C11H8Br2 (P21): calculated and measured properties

Volume. Calculations give 11.83 Å³/atom with r2SCAN+rVV10. In the lab it is 12.37 Å³/atom (150 K, diffraction).